Calculated properties

crystal & space group & system & method & remark & result & expt. \\
\hline
monoclinic CoCu3 & C2/m, monoclinic & - & EAM (force field) & - & atomic volume 12 Å3/atom & - \\
tetragonal SnCuO2 & P4mm, tetragonal & - & LDA & - & stiffness matrix element C13 24.01 GPa; stiffness matrix element C33 13.30 GPa; stiffness matrix element C44 1.76 GPa; Poisson's ratio (Voigt–Reuss–Hill average) 0.334 & - \\
ZrSiC2 & P3m1 & - & revPBE & doubtful: it includes the strain energy of another functional's geometry & formation energy -0.1 eV/atom & - \\
WMoSe4 & - & two-dimensional crystal, uniaxial Δa/a0 = +0.8%, with a the shortest lattice vector & PET-OMat-S (machine-learned potential) & without LO-TO splitting & ω_max(Γ) 331 cm^-1 & - \\
cubic Ir & Fd-3m, cubic & - & LDA & - & atomic volume 15 Å3/atom & Ir (Fm-3m): volume = 14.15 Å³/atom (diffraction) \\
trigonal VSe2 & P-3m1, trigonal & in the SnSe2 lattice & PBE & - & magnetic moment per atom 0.4 μB per atom & - \\
21R-SiC & R3m, rhombohedral & ε_biax = +1% in the (11-20) plane & LDA & - & lattice parameter a 3.088 Å; c lattice constant 53.19 Å; density 3.205 g/cm^3; ⟨dNN⟩ 1.884 Å; distance from silicon to the closest atom in its first coordination shell 1.884 Å; longest Si bond length in the first coordination shell 1.902 Å & unstrained SiC (21R, R3m): a = 3.08, c = 52.89 Å; unstrained SiC (α (mainly 6H), P63mc): density = 3216 kg/m³, or 3.216 g/cm³ (ceramic, hot-pressed, Al-based sintering aid) \\
wurtzite CdSe & P63mc & - & Stillinger-Weber (force field) & without LO-TO splitting & ω_max(Γ) 260 cm^-1 & - \\
tetragonal Pt2NBr & P-4m2, tetragonal & - & PBEsol & - & shear modulus (VRH average) 19.13 GPa; Young's modulus (Voigt–Reuss–Hill average) 54.87 GPa; stiffness matrix element C11 185.2 GPa; stiffness matrix element C12 79.96 GPa; stiffness matrix element C13 127.2 GPa; stiffness matrix element C33 261.2 GPa & - \\
trigonal Hg6S5Se & P3m1, trigonal & - & PBEsol & doubtful & shear modulus (VRH average) 14.53 GPa; Young's modulus (Voigt–Reuss–Hill average) 40.24 GPa; stiffness matrix element C11 78.43 GPa; stiffness matrix element C12 53.65 GPa; stiffness matrix element C13 42.29 GPa; stiffness matrix element C33 90.59 GPa & - \\
rhombohedral CuInAsCl & R3m, rhombohedral & - & r2SCAN+D3(BJ) & - & Fermi-surface average of vF 3.810 10⁵ m/s & - \\
trigonal Cu2GaAlO4 & P-3m1, trigonal & - & PBEsol & - & atomic volume 10 Å3/atom & - \\
trigonal ScGaN2 & P3m1, trigonal & at 3 GPa & RPBE & - & atomic volume 13 Å3/atom & - \\
TiMoS4 & P-6m2 & - & revTPSS & doubtful: it includes the strain energy of another functional's geometry & formation energy -1.0 eV/atom & - \\
InGaNSb & P2221 & - & MACE-MPA-0 (machine-learned potential) & doubtful: it relaxed to a cell whose proportions differ from the given one's by over 8%; without LO-TO splitting & ω_max(Γ) 404 cm^-1 & - \\
chalcopyrite MgSiP2 & I-42d & - & PBE+D3 & - & atomic volume 21 Å3/atom & volume = 20.65 Å³/atom (diffraction) \\
Pt2RuNiSi4 & Pm & at 12 GPa & PET-OMat-S (machine-learned potential) & - & atomic volume 13 Å3/atom & - \\
rhombohedral Li4CoCuIn2 & R3m, rhombohedral & - & PBEsol & - & atomic volume 15 Å3/atom & - \\
cubic perovskite BaZrO3 & - & - & rVV10 & doubtful: it includes the strain energy of another functional's geometry & formation energy -3.6 eV/atom & formation enthalpy = -1779.5 kJ/mol, or -3.6886 eV/atom (298 K) \\
Hf2SSe3 & P3m1 & +1% biaxial strain in the (0001) plane & PBE+D3(BJ) & - & lattice parameter a 3.723 Å; c lattice constant 11.95 Å; density 7.244 g/cm^3; ⟨dNN⟩ 2.630 Å; distance from sulfur to the closest atom in its first coordination shell 2.548 Å; longest S bond length in the first coordination shell 2.548 Å & - \\
monoclinic Lu2CrFeO6 & P2_1/c, monoclinic & - & PBE+U & - & atomic volume 11 Å3/atom & - \\
trigonal GaAlAs2 & P3m1, trigonal & ε_biax = +1% in the (0001) plane & PBEsol & - & strain energy 2.193 meV per atom; avg. in-plane stress (+ = tension) 1.558 GPa & - \\
rhombohedral InAlO3 & R32, rhombohedral & - & PBE & - & calculated minimum direct band gap 2.597 eV & - \\
monoclinic Co3Ni4Fe & P2/m, monoclinic & - & SevenNet-0 (machine-learned potential) & - & softest optical mode frequency at q = 0 (negative if unstable) 125.2 cm^-1 & - \\
cubic TaW3 & Fm-3m, cubic & - & PBEsol & - & atomic volume 16 Å3/atom & - \\
orthorhombic Ti4CoAl7 & Imm2, orthorhombic & - & SevenNet-l3i5 (machine-learned potential) & - & shear modulus (VRH average) 44.90 GPa; Young's modulus (Voigt–Reuss–Hill average) 119.9 GPa & - \\
trigonal MgCdZnTe3 & P3m1, trigonal & - & PBEsol & - & calculated band gap 0.8 eV & - \\
trigonal Pb3Se2Te & P-3m1, trigonal & ε_biax = -0.75% in the (0001) plane & GFN1-xTB (tight binding) & - & atomic volume 27 Å3/atom & - \\
monoclinic WGe2SiO8 & C2, monoclinic & - & PBE & doubtful: it includes the strain energy of another functional's geometry & formation energy -1.8 eV/atom & - \\
VO2(B) & - & -3% uniaxial deformation along [100], cell otherwise fixed & MACE-MPA-0 (machine-learned potential) & - & strain energy 7.263 meV per atom; uniaxial normal stress (compression negative) -6.674 GPa & - \\
CuNi2O3 & Cmmm & - & MACE-MPA-0 (machine-learned potential) & - & bulk modulus B0 200 GPa & - \\
hexagonal SnC & P6_3mc, hexagonal & uniaxially strained by -2.4% along [1-100] & PET-MAD-S 1.6 (machine-learned potential) & - & atomic volume 16 Å3/atom & - \\